monoclinic Ag₂Ga₂SSe₃ [C2], under biaxial strain of +1.6% in the (001) plane / DD-r2SCANH / theoretical band gap: 1.7 eV
cubic cadmium tin selenide Cd₃SnSe₄ [Pm3̄m] / MS-PBEl / theoretical band gap: 0.0 eV
Hg2AsI2 [P-1], on the lattice of Hg2SbI2 / DD-PBE0 / theoretical band gap: 2.5 eV
tetragonal Ga₇P₂As₂Sb₃ [I4̄m2] / GW (G0W0 from HSE06) / theoretical band gap: 1.2 eV
trigonal TiPtS₂Se₂ [P3̄m1], in the unit cell of HfPtS₂Se₂ / HSE12 / theoretical band gap: 0.8 eV
monoclinic ordered IrSi₀.₅Ge₁.₅ [Pm] / PBEsol / theoretical band gap: 0.0 eV
tetragonal lutetium cobalt iridium germanide LuCoIrGe₂ [I4̄m2], under biaxial strain of -0.75% in the (001) plane / HSE06 / theoretical band gap: 0.0 eV
tetragonal Sc-Co-In compound Sc₃CoIn₂ [P4/mmm] / PBEsol / theoretical band gap: 0.0 eV
Heusler ZrPd2Al [Fm-3m] / r2SCAN / theoretical band gap: 0.0 eV [measured: band gap = 0 eV (Heusler, a metal, no gap)]
monoclinic magnesium cadmium zinc oxide MgCd₂Zn₄O₇ [Cm], under biaxial strain of +0.5% in the (001) plane / PBE0 / theoretical band gap: 2.9 eV
rhombohedral Cd₃Hg₂STe₄ [R3m] / r2SCAN / theoretical band gap: 0.2 eV
tetragonal ZrOSe [P4/nmm] / MN15 / theoretical band gap: 3.0 eV
tetragonal HfTi₃C₂N₂ [I4/mmm] / HISS / theoretical band gap: 0.0 eV
tetragonal germanium diselenide [I4̄2d] / MN15 / theoretical band gap: 4.1 eV [measured: GeSe2 (amorphous): optical gap = 2.18 eV (298 K, Tauc gap)]
orthorhombic ruthenium palladium oxide RuPdO₄ [Cmmm] / HSE06 / theoretical band gap: 0.0 eV
tetragonal Be₂SnSiAs₄ [I4̄], under biaxial strain of -1.6% in the (110) plane / GW (G0W0 from r2SCAN) / theoretical band gap: 1.3 eV
monoclinic Cd₂La₂CuAgP₄ [Cm] / r2SCAN+rVV10 / theoretical band gap: 0.5 eV
cubic scandium nickel arsenide ScNiAs [F4̄3m] / r2SCAN0 / theoretical band gap: 1.4 eV
tetragonal ordered Cd₀.₅Zn₀.₅Ga₃ [P4/mmm] / PBEsol / theoretical band gap: 0.0 eV
tetragonal Y-Ag-Zn compound Y₃AgZn₂ [P4/mmm] / HSE06 / theoretical band gap: 0.0 eV
rhombohedral In₂B₂P₃As [R3m] / r2SCAN / theoretical band gap: 0.0 eV
tetragonal Y-Ni-Al compound YNi₂Al [P4/mmm] / PBEsol+DMFT / theoretical band gap: 0.0 eV
monoclinic C₂H₆Zn [P2₁/c], at p = 2 GPa / DSH / theoretical band gap: 6.8 eV
NiAlO3 [R-3] / LDA / theoretical band gap: 0.0 eV
two-layer pseudowollastonite (calcium metasilicate), under biaxial strain of -1% in the (001) plane / revPBE0 / theoretical band gap: 7.5 eV
rhombohedral sodium yttrium sulfide [R3̄m] / PBE0-1/3 / theoretical band gap: 4.6 eV [measured: NaYS2 (R-3m): optical gap = 4.01 eV (at room temperature, from photoluminescence excitation spectra, on an Eu-doped single crystal)]
tetragonal Pd-Au-In compound Pd₂AuIn [P4/mmm] / r2SCAN-L / theoretical band gap: 0.0 eV
cubic aluminum tantalate [F4̄3m] / r2SCAN+D3(BJ)-ATM / theoretical band gap: 5.5 eV
tetragonal MgAl₂GeN₄ [I4̄2m] / evGW@r2SCAN / theoretical band gap: 5.3 eV
triclinic Nb-W compound NbW₅ [P1̄] / HISS+SOC / theoretical band gap: 0.0 eV
monoclinic sodium yttrium bismuth oxide Na₂YBiO₄ [P2/m], at p = 7.5 GPa / HSE06 / theoretical band gap: 3.2 eV
rhombohedral SrSb₂Sc₂O₇ [R32] / DD-r2SCANH / theoretical band gap: 5.7 eV